First-principles data

compound	symmetry	system	method	average volume per atom [Å^3/atom]	experiment
fluorite-type magnesium fluoride	-	-	PBEsol	10	MgF2 (P42/mnm): volume = 10.87 Å³/atom (diffraction)
Ca2ZrVO6	P4/mmm, #123	-	PET-OMat-S (machine-learned potential)	13	-
HfNb3O8	Immm	-	PBEsol	12	-
Heusler LiAg2In	-	-1% uniaxial strain along [111]	PBE	18	unstrained LiAg2In (Fm-3m): volume = 17.72 Å³/atom (diffraction)
Mg4TeSe3	R3m, #160	-1% biaxial strain in the (0001) plane	LDA	27	-
Ti3V2N5	R-3m, #166	at 15 GPa	PET-MAD-S 1.6 (machine-learned potential)	9	-
Hf3ZrO8	P-42m, #111	-2.25% biaxial strain in the (001) plane	PET-OMAD-S (machine-learned potential)	11	-
eta-AuSn4	Ccce	-3.6% biaxial strain in the (100) plane	r2SCAN	24	unstrained AuSn4 (Aea2): volume = 24.84 Å³/atom (diffraction)